KC3O5N4H (P-1): theory against experiment

Volume. Calculations give 12.36 Å³/atom with r²SCAN and 11.8 Å³/atom with r²SCAN+rVV10. In the lab it is 12.18 Å³/atom (173 K, diffraction).